Hf3ScCo2 in Fmm2; CHGNet 0.3.0 (machine-learned potential); volume: 17.9 Å³ per atom
L12 AlCu3; SevenNet-0 (machine-learned potential); lowest optical phonon at the zone centre (negative if imaginary): 129.2 cm⁻¹
delafossite PdCoO2, at 10 GPa; DFT (PBEsol); resistivity from phonons at 300 K (in the basal plane): 2.255 μΩ cm; resistivity from phonons at 300 K (along c): 601.2 μΩ cm; electron-phonon coupling constant λ: 0.047; electrons' mean free path at 300 K: 62.49 nm; vs expt.: PdCoO2 (R-3m) at ambient pressure: resistivity 1070 μΩ cm (single crystal, along c, 300 K); PdCoO2 (delafossite, R-3m) at ambient pressure: resistivity 2.6 μΩ cm (in the basal plane, 300 K, transport)
HgZn2S2Te in Imm2; PET-MAD-S 1.6 (machine-learned potential); lowest optical phonon at the zone centre (negative if imaginary): 27.66 cm⁻¹; mean lattice thermal conductivity at 300 K: 1.407 W/(m K); mean lattice thermal conductivity at 300 K with a single isotope of each element: 1.425 W/(m K)
SrBe2PAs in I4mm; SevenNet-0 (machine-learned potential); formation energy: -0.69 eV per atom
Heusler Co2FeIn in Fm-3m; DFT (PBEsol); volume: 12.7 Å³ per atom; vs expt.: volume 11.67 Å³/atom (diffraction)
Ir4Sb4TeSe3 in R3; MS2; calculated band gap: 1.06 eV
Pd2Si in P-62m; PET-OMat-S (machine-learned potential); lowest optical phonon at the zone centre (negative if imaginary): 22.81 cm⁻¹
Ta2Nb3VAsP5 in Cm; SevenNet-0 (machine-learned potential); transverse speed of sound in a polycrystal: 2.764 km/s; elastic Debye temperature: 366.2 K
Ga2AlNAs2 in P3m1, on the lattice of In2AlNAs2; hybrid DFT (HSE06); lowest optical phonon at the zone centre (negative if imaginary): 25.22 cm⁻¹
Sn2S2SeTe in P3m1, -0.5% uniaxial strain along [1-100]; HSE06+D3(BJ); density of states within about 0.2 eV of the Fermi level: 0.127 states/eV per atom; energy relative to the unstrained cell: 0.155 meV/atom; uniaxial stress, positive in tension: -0.359 GPa
MgCd4S2Se3 in R3m; hybrid DFT (HSE06) (remark: without LO-TO splitting); highest zone-center phonon: 323 cm⁻¹
HfNiBi in F-43m, -3% biaxial strain in the (110) plane; WC; density of states within about 0.2 eV of the Fermi level: 0.569 states/eV per atom; mean Fermi velocity: 4.776 10⁵ m/s
Nb2MoRh in Fm-3m; AM05; density of states within about 0.2 eV of the Fermi level: 1.051 states/eV per atom; mean Fermi velocity: 3.520 10⁵ m/s
Mg2Y2Cu2As3P in Cm; r2SCAN+D3(BJ)-ATM; formation energy: -1.01 eV per atom
LaZnPO in R-3m; DFT (r2SCAN); density: 5.643 g/cm³; mean distance to the nearest neighbour: 2.420 Å; lattice constant a: 4.029 Å; lattice constant c: 31.55 Å; mean distance from the La site to its 4 nearest neighbours: 2.418 Å
AlIn2GaPSb3 in Pm; MACE-MPA-0 (machine-learned potential); longitudinal speed of sound in a polycrystal: 3.876 km/s; transverse speed of sound in a polycrystal: 2.044 km/s; elastic Debye temperature: 217.4 K
Sc4PAsBi2 in P2/m; hybrid DFT (HSE06); density of states within about 0.2 eV of the Fermi level: 0.150 states/eV per atom
K2NaIrH6 in Fm-3m; evGW@r2SCAN; calculated band gap: 5.32 eV
IrPb in P63/mmc; HISS; density of states within about 0.4 eV of the Fermi level: 0.322 states/eV per atom
Rh in P63/mmc; DFT (PBEsol); resistivity from phonons at 300 K (in the basal plane): 7.411 μΩ cm; resistivity from phonons at 300 K (along c): 6.685 μΩ cm; electron-phonon coupling constant λ: 0.404; electrons' mean free path at 300 K: 6.212 nm; vs expt.: Rh (Fm-3m): resistivity 4.55 μΩ cm (273 K, printed as conductivity), resistivity 4.5 μΩ cm (electrical conductivity), electron–phonon coupling constant 0.27 (empirical, from tunnelling, Tc and specific heat)
BeZn4Se5 in I-4; MACE-MPA-0 (machine-learned potential) (remark: without LO-TO splitting); highest zone-center phonon: 450 cm⁻¹
AgCu2Pt in P-6m2; LDA (VWN); density of states within about 0.2 eV of the Fermi level: 0.356 states/eV per atom; mean Fermi velocity: 8.640 10⁵ m/s
Ta2SiGe in Amm2; DFT (r2SCAN); density of states within about 0.2 eV of the Fermi level: 0.554 states/eV per atom; Drude plasma energy (mean over directions): 5.426 eV; resistivity times mean free path, ρλ (mean over directions): 9.821 10⁻¹⁶ Ω m²
InAl2BSb4 in P3m1; DFT (PBEsol); lowest optical phonon at the zone centre (negative if imaginary): 29.22 cm⁻¹
La3In2Al in P-3m1; hybrid DFT (HSE06); lowest optical phonon at the zone centre (negative if imaginary): 63.37 cm⁻¹
V4GaGe in P4/mmm; MACE-MPA-0 (machine-learned potential); volume: 13.8 Å³ per atom
Rb2SeI4 in I4/mmm; optB88-vdW; hole mass (harmonic mean over directions): 3.642 m_e; shear modulus (Hill average): 6.17 GPa; Young's modulus (Hill average): 15.57 GPa; elastic constant C11: 24.32 GPa; elastic constant C12: 6.24 GPa
Sn4TiS4Se6 in P3m1; HSE06+D3(BJ); calculated band gap: 0.89 eV
CuSnBi in F-43m, at 3 GPa; GAM (remark: without LO-TO splitting); highest zone-center phonon: 129 cm⁻¹
PdPt5Ag2 in Immm, +1.6% uniaxial strain along [001]; hybrid DFT (HSE06); density of states within about 0.2 eV of the Fermi level: 0.665 states/eV per atom; energy relative to the unstrained cell: 1.611 meV/atom; uniaxial stress, positive in tension: 2.349 GPa
Ge2Sn4Se5Te in P3m1, -0.5% biaxial strain in the (11-20) plane; DFT (r2SCAN); lattice constant a: 4.153 Å; lattice constant c: 21.72 Å; density: 5.827 g/cm³; mean distance to the nearest neighbour: 2.806 Å; shortest distance from Ge to its first shell of neighbours: 2.707 Å; longest distance from Ge to its first shell of neighbours: 3.121 Å